First-principles data

[r2SCAN] BeAl₂GeO₆ (P2₁, no. 4): shear modulus = 150 GPa, Young's modulus = 371 GPa
[r2SCAN] PdIrSe2 (P42/m): shear modulus = 31 GPa, Young's modulus = 84 GPa
[r2SCAN] GdMoB₂ (Pnma, no. 62): shear modulus = 106 GPa, Young's modulus = 264 GPa
[PBE] TbPt₂Ge (Pnma, no. 62): shear modulus = 46.8 GPa, Young's modulus = 126 GPa
[r2SCAN] Eu2ZnSb2 (Pmmn): shear modulus = 25.2 GPa, Young's modulus = 62 GPa; vs observed: Eu2ZnSb2 (P63/mmc): shear modulus = 28 GPa (polycrystal, ultrasonic pulse echo); Eu2ZnSb2 (hexagonal, Zn site half occupied, P63/mmc): Young's modulus = 56.6 GPa (ceramic, ultrasonic sound velocities)
[r2SCAN] LaCoSi (I4₁md, no. 109): shear modulus = 38 GPa, Young's modulus = 94 GPa
[r2SCAN] Ti₄TaP₅ (P6̄m2, no. 187): shear modulus = 104 GPa, Young's modulus = 255 GPa
[r2SCAN] gamma′-Ni₃Ga: shear modulus = 91 GPa, Young's modulus = 237 GPa
[r2SCAN] Ca(O₂)₂ (calcium superoxide) (C2/m, no. 12): shear modulus = 28 GPa, Young's modulus = 74 GPa
[r2SCAN] Nb₅N₆ (P6₃/mcm, no. 193): shear modulus = 164 GPa, Young's modulus = 414 GPa
[r2SCAN] Re2Co2BeSi (Cmcm): shear modulus = 193.5 GPa, Young's modulus = 482 GPa
[r2SCAN] Ce3V2N7 (I4/mmm): shear modulus = 94 GPa, Young's modulus = 247 GPa